Computed values

With r2SCAN meta-GGA, we obtain for YInO₃ (yttrium indium oxide) (space group Pnma) ((010) plane strained biaxially by -0.8%) an ε(0) of 25.2. When unstrained YInO3 (hexagonal, P63cm) is measured, the static permittivity is 10 (298 K, impedance analysis).
Calculations on orthorhombic magnesium silicon nitride (+1.2% strain applied along the [100] axis) with r2SCAN meta-GGA yield an ε(0) of 8.4. In experiments on unstrained MgSiN2 (Pna21), the static permittivity is 10 (powder).
Calculations on Ga₃Al₂Sb₂As₃ (space group Cm) with DFT (PBEsol) (remark: doubtful) yield an ε(0) of 15.4.
With r2SCAN meta-GGA, we obtain for IrLaH₆ (space group R3̄m) an ε(0) of 26.8.
With r2SCAN meta-GGA, we obtain for Zn₃Mg₂S₄Se (space group I4̄m2) an ε(0) of 7.8.
With DFT (PBEsol), we obtain for PbGa₂BaO₆ (space group R3̄) an ε(0) of 12.8.
With DFT (PBEsol), we obtain for Li₂KAsS₄ (space group I4̄2m) an ε(0) of 7.7.
With DFT (PBEsol), we obtain for Mg4ZnS5 (space group R-3m) an ε(0) of 20.6.
Calculations on In2AlGaSe6 (space group P1) (at 4 GPa) with r2SCAN meta-GGA yield an ε(0) of 10.5.
Calculations on CsIO₃ (cesium iodate) (space group R3m) with r2SCAN+D3(BJ)-ATM yield an ε(0) of 6.3.
With DFT (PBEsol), we obtain for BiLaRbKSe₄ (space group P2/m) an ε(0) of 24.3.
Calculations on wurtzite-derived Mg₂SbN₃ with r2SCAN+D3(BJ) yield an ε(0) of 8.8.